Compound  Symmetry  Case  Theory  Remark  Result  experiment
KAg3In2  Cmcm, no. 63  -  DFT-r2SCAN  -  net moment 0.00 μB per atom  -
Sc3Sb2Se  Immm, no. 71  wavelength: 555, thickness: 200  PBEsol, for the best-conducting or the mean polarisation  above a zero of ε1 at 0.92 eV that is too damped to count  energy of the lowest plasmon for the best-conducting or the mean polarisation 16.32 eV  -
Sr2Sb  I4/mmm  -  r²SCAN+rVV10  -  energy of formation -1.06 eV per atom  -
hexagonal perovskite Ba5Nb4O15  -  start: r²SCAN  G₀W₀@r²SCAN  -  least direct gap by G0W0 from r2SCAN 4.52 eV; excess of the least direct gap over the band gap by G0W0 from r2SCAN 0.01 eV  smallest direct gap 3.9 eV (powder, diffuse reflectance)
Sc2TiO5  Cmc21, no. 36  -  strained cells' stresses (r²SCAN+U)  -  longitudinal modulus, as AMSET was given it 269 GPa  -
α-strontium phosphate  -  temperature: 300  DFT-HSE06  -  lattice thermal conductivity along c at 300 K by the Boltzmann equation in HSE06 1.72 W/(m K)  -
Cu2HgSiS4  Pmn21, no. 31  -  DFT-r2SCAN  -  free path beyond which half of the heat is carried at 300 K by the Boltzmann equation in r2SCAN 93.2 nm; mean lattice thermal conductivity with one isotope of each element at 300 K by the Boltzmann equation in r2SCAN 1.42 W/(m K); share of the heat-carrying phonons' scattering that is by four-phonon collisions at 300 K by the Boltzmann equation in r2SCAN 25.0 %  -
Dy2GeBr2  P-3m1, no. 164  -  r²SCAN+rVV10  4f levels left out  calculated band gap 0.26 eV  -
HfV2Ga4  I4/mmm, no. 139  -  DFT-r2SCAN  -  largest atomic moment 1.38 μB; magnetisation 0.00 T; size of the spin polarisation at Fermi level 0.00 %; lead of parallel spins over the best other order -94 meV per magnetic atom  -
Mn3Ta2O8  I41/a, no. 88  -  r²SCAN+U, with HSE06's ε∞  -  static permittivity 65.5  -
Cd3BeTe4  P-43m, no. 215  -  r²SCAN+rVV10  -  density 5.71 g/cm³; energy above competing phases 30 meV/atom; cohesive energy 2.71 eV/atom  -
Sr3Fe2O5  Immm, no. 71  -  HSE06, on the structure from r²SCAN  -  electronic permittivity 4.43  -